First-principles data

- iron ditelluride [P-3m1]: DFT (LDA) (remark: not the ground state) electronic density of states at the Fermi level N(EF) 1.223 states/eV per atom, mean magnitude of the group velocity on the Fermi surface 2.250 10⁵ m/s, spin polarization near the Fermi level -71.69 %, maximum atom-resolved spin moment 1.433 Bohr magnetons, energy difference ΔE with respect to the Pnnm phase 133.4 meV atom⁻¹
- AlScLu2O6 [I4/m], under an applied pressure of 6 GPa: SevenNet-0 (machine-learned potential) volume per atom 10.7 Å^3/atom
- rock-salt lithium chloride, biaxially strained by +1.6% in the (110) plane: DFT-PBEsol static dielectric constant 12.7 [measured: unstrained LiCl (NaCl type, Fm-3m): static permittivity = 12 (infrared reflectivity oscillator fit)]
- ordered W0.5Mo0.5O3 [P4cc], +0.75% strain applied along the [001] axis: DFT-PBEsol avg. transverse strain εT -0.122 %
- rock-salt zinc oxide [Fm-3m]: SevenNet-l3i5 (machine-learned potential) arithmetic mean of the Voigt and Reuss shear moduli 60.03 GPa, aggregate Young's modulus Y (VRH) 161.3 GPa, stiffness matrix element C11 227.9 GPa, stiffness matrix element C12 143.5 GPa, stiffness matrix element C44 76.05 GPa [measured: ZnO (P63mc): Young's modulus = 125 GPa (ceramic, approximate, extrapolated to zero porosity, ultrasonic velocity); ZnO (wurtzite, P63mc): shear modulus = 43 GPa (single crystal, average computed from measured stiffnesses)]
- HfSSe [P3m1]: PBE+D3(BJ) cell length a 3.655 angstrom, c 5.926 angstrom, calculated density 7.013 g/cm³, mean nearest-neighbor separation 2.579 angstrom
- ordered Ta0.5Nb0.5Ru3 [P4/mmm]: PET-OMat-S (machine-learned potential) frequency of the lowest Γ-point optical mode (negative values denote imaginary frequencies) 101.0 cm-1
- Ag5In3O4 [C2/m], under an applied pressure of 6 GPa: DFT (LDA) volume per atom 16.6 Å^3/atom
- platinum dioxide, isolated sheet, both in-plane lattice constants changed by -0.8%: HSE06@PBE calculated energy gap 3.37 eV
- SnAgLi2 [F-43m]: PET-OMat-S (machine-learned potential) volume per atom 17.9 Å^3/atom [measured: volume = 17.58 Å³/atom (diffraction)]
- ordered AlSe0.5S0.5 [P6_3mc]: PBEsol+D3 hole effective mass mh* harmonically averaged over directions 0.452 m_e, arithmetic mean of the Voigt and Reuss shear moduli 22.38 GPa, aggregate Young's modulus Y (VRH) 56.39 GPa, stiffness matrix element C11 103.9 GPa, stiffness matrix element C12 28.63 GPa
- Zr2LaKO6 [I-42m]: DFT-PBEsol volume per atom 13.7 Å^3/atom
- MgBeO2 [P3m1], +0.5% uniaxial strain along [1-100]: DFT (LDA) calculated direct gap Eg,dir 4.732 eV
- anatase hafnium oxide, biaxially strained by +0.5% in the (001) plane: vdW-DF frequency of the lowest Γ-point optical mode (negative values denote imaginary frequencies) 106.8 cm-1
- Zn3Zr [I4/mmm], using the ZrAl3 cell parameters: DFT (LDA) DOS near EF (about ±0.2 eV) 0.749 states/eV per atom
- hexagonal lanthanum oxide [P-3m1], -1% strain applied along the [1-100] axis: DFT-PBE cell length a 3.918 angstrom, c 6.202 angstrom, calculated density 6.508 g/cm³, mean nearest-neighbor separation 2.433 angstrom, smallest first-neighbour distance of oxygen 2.367 angstrom, first-shell O bond distance (max.) 2.764 angstrom [measured: unstrained La2O3 (P-3m1): density = 6.51 g/cm³ (theoretical full density); unstrained La2O3 (hexagonal, P-3m1): a = 3.937, c = 6.13 Å]